Simulation summary

compound  symmetry  system  theory  remark  result  lab value
PbCd₅S₂Se₄  Cm  -  HSE06  -  computed maximum gap around the Fermi energy 1.534 eV; computed E_gap (HOMO-LUMO) 1.534 eV  -
Ca2Rh3AgO8  R3m  -  HSE06  -  computed maximum gap around the Fermi energy 1.747 eV; computed E_gap (HOMO-LUMO) 0.502 eV  -
CdHg₂Zn₃Te₆  Cm  -  HSE06  -  computed maximum gap around the Fermi energy 1.167 eV; computed E_gap (HOMO-LUMO) 1.167 eV  -
Sr2LaNbN4  Pmn21  -  HSE06  -  computed maximum gap around the Fermi energy 2.707 eV; computed E_gap (HOMO-LUMO) 2.707 eV  -
SnPtS₄  P3̄m1  -  ωB97X  -  computed maximum gap around the Fermi energy 5.775 eV; computed E_gap (HOMO-LUMO) 5.775 eV  -
Na₂CdSnBr₆  R3  -  PBE0  -  computed maximum gap around the Fermi energy 3.672 eV; computed E_gap (HOMO-LUMO) 3.672 eV  -
Re₂S₃Te  P1̄  I substituting for S (site 2 of 3), on 1 of 18 sublattice sites  SOGGA  -  computed maximum gap around the Fermi energy 0.603 eV; computed E_gap (HOMO-LUMO) 0.125 eV  -
Bi₃InSe₆  Cm  Hf substituting for Bi (site 1 of 3), on 1 of 9 sublattice sites  rVV10  doubtful: the moment doesn't fit the electron count, so bands are partly filled on this k-mesh  computed maximum gap around the Fermi energy 0.405 eV; computed E_gap (HOMO-LUMO) 0.000 eV  Bi1.5In0.5Se3 (alloy, R-3m): band gap 0.6 eV (film, optical)
K₂NaSbCl₆  R3  -  OFR2  -  computed maximum gap around the Fermi energy 3.365 eV; computed E_gap (HOMO-LUMO) 3.365 eV  -
CdSe  Pmmn  S substituting for Se (site 1 of 2), 1 in 12  PBEsol  -  computed maximum gap around the Fermi energy 0.640 eV; computed E_gap (HOMO-LUMO) 0.640 eV  undoped CdSe (phase not stated): band gap 1.7 eV (bulk macrocrystals)
WMo₃Se₆Te₂  Cm  Br substituting for Se (site 6 of 6), on 1 of 12 sublattice sites  optB88-vdW  -  computed maximum gap around the Fermi energy 0.491 eV; computed E_gap (HOMO-LUMO) 0.000 eV  -
PbFe₂HfO₆  Amm2  -  HSE06  not the ground state  computed maximum gap around the Fermi energy 2.320 eV; computed E_gap (HOMO-LUMO) 2.320 eV; largest single-site spin moment (m_max) 3.960 μB  -
Mg₂NiO₄  Imma  -  PBEsol+U  -  computed maximum gap around the Fermi energy 0.492 eV; computed E_gap (HOMO-LUMO) 0.492 eV  -
InAl₂As₃  Pmn2₁  Pb substituting for In, on 1 of 4 sublattice sites  SCAN  -  computed maximum gap around the Fermi energy 0.300 eV; computed E_gap (HOMO-LUMO) 0.000 eV  -
BaSrAl₄O₈  Imm2  -  r2SCAN  -  computed maximum gap around the Fermi energy 5.132 eV; computed E_gap (HOMO-LUMO) 5.132 eV  -
TiS2  -  sheet  HSEsol  -  computed maximum gap around the Fermi energy 0.644 eV; computed E_gap (HOMO-LUMO) 0.644 eV  -
SnGeO₂  P4/nmm  neutral H interstitial, 32-atom supercell  LDA  -  computed maximum gap around the Fermi energy 0.706 eV; computed E_gap (HOMO-LUMO) 0.000 eV  -
Cu₂HfSe₃  P2₁/m  neutral Cu vacancy (9-fold site), 24-atom supercell  vdW-DF-C09  -  computed maximum gap around the Fermi energy 0.678 eV; computed E_gap (HOMO-LUMO) 0.000 eV  -
AgAlO2  I-42d  -  HSE06  -  computed maximum gap around the Fermi energy 2.319 eV; computed E_gap (HOMO-LUMO) 2.319 eV  AgAlO2 (Pna21): band gap 2.8 eV (powder)
Mg2Zn3S5  Imm2  Se substituting for S (next to 3 Mg and 1 Zn), 1 in 15  HSE06  -  computed maximum gap around the Fermi energy 3.587 eV; computed E_gap (HOMO-LUMO) 3.587 eV  -
AgAlSe₂ (silver aluminum selenide)  P4₂/m  Cd substituting for Al, on 1 of 8 sublattice sites  BLYP  -  computed maximum gap around the Fermi energy 2.204 eV; computed E_gap (HOMO-LUMO) 0.000 eV  undoped AgAlSe2 (I-42d): band gap 2.55 eV
wurtzite beryllium oxide  -  Sb substituting for Be, on 1 of 24 sublattice sites  mBEEF  -  computed maximum gap around the Fermi energy 2.488 eV; computed E_gap (HOMO-LUMO) 0.000 eV  undoped BeO (wurtzite, P63mc): band gap 10.5 eV (approximate value)
Sb2S2Se  C2/m  neutral S vacancy (2-fold site), 30-atom cell  HSEsol  -  computed maximum gap around the Fermi energy 0.522 eV  Sb2S2Se (alloy, Pnma): band gap 1.42 eV (film, optical transmission)
Ba₃CaRu₂O₉  P6₃/mmc  neutral native Ca interstitial, 30-atom supercell  HSE06  not the ground state; doubtful: a missing or small moment may come from starting with too little spin, or none  computed maximum gap around the Fermi energy 1.716 eV; computed E_gap (HOMO-LUMO) 1.716 eV; total magnetic moment per cell 6 μB; largest single-site spin moment (m_max) 1.477 μB  -